Simulation summary

| Formula | Symmetry | System | Method | Result | experiment |
|---|---|---|---|---|---|
| Fe2P-type Pt$_2$Ge | - | - | DFT-r2SCAN | net spin moment 0.00 Bohr magnetons per atom | - |
| tetragonal LiWAsO$_6$ | No. 102 | - | DD-r2SCANH with spin-orbit coupling | calculated bandgap 4.08 eV | - |
| orthorhombic TaSi | No. 71 | - | DFT-r2SCAN | D$_{calc}$ 10.60 g/cm3; energy relative to competing phases 91 meV atom⁻¹; energy of cohesion 6.80 eV/atom; density of states at the Fermi energy 0.14 per eV per atom | - |
| BeGeN2 | Pmc21 | - | DFT-r2SCAN | ion-clamped dielectric constant (r²SCAN) 4.90 | - |
| Sr3Al2Si3O12 | Ia-3d | - | an estimate of Ce³⁺'s light (PBEsol ΔSCF and a learned potential's force constants) | estimated Stokes shift of the Ce³⁺ emission 0.21 eV; est. emission FWHM per band (Ce³⁺ doublet, 300 K) 197 meV | - |
| cubic V$_3$Ru(211) | No. 225 | - | DFT-r2SCAN | surface energy per unit area 3.23 J m-2 | - |
| triclinic Gd$_8$RhTa$_7$O$_{32}$ | No. 1 | - | DFT-HSE06 | calculated E$_{gap}$ with SO coupling 1.68 eV | - |
| trigonal aluminum phosphide(0001) | No. 164 | - | r2SCAN+rVV10 | electron affinity χ from a semilocal functional 4.37 eV; semilocal IP 5.42 eV | - |
| SiC | Aem2 | - | DFT-r2SCAN | electron DOS mass 0.41 m₀; hole density-of-states effective mass 1.53 m₀; minimum energy separation to the next conduction band for states near the CBM 0.50 eV; electron effective mass in the lightest direction 0.27 m₀; heaviest principal electron mass 0.69 m₀; energy separation between the CBM and the opposite-spin conduction band edge 0.00 eV | SiC (α, wurtzite, P63mc): electron mass 0.6 m_e |
| rhombohedral CeGdN$_2$ | No. 166 | - | DFT-r2SCAN | K$_0$ 141 GPa | - |
| τ-MnAl | P4/mmm | (101) surface | DFT-r2SCAN | r2SCAN-calculated hydrogen adsorption energy ΔE_H -0.54 eV; r2SCAN-calculated nitrogen adsorption energy ΔE_N -0.43 eV; r2SCAN adsorption energy of H relative to that of N -0.12 eV | - |
| monoclinic Sn$_4$B$_2$O$_{11}$ | No. 3 | - | DFT-r2SCAN | D$_{calc}$ 5.71 g/cm3; energy relative to competing phases 47 meV atom⁻¹; energy of cohesion 5.35 eV/atom | - |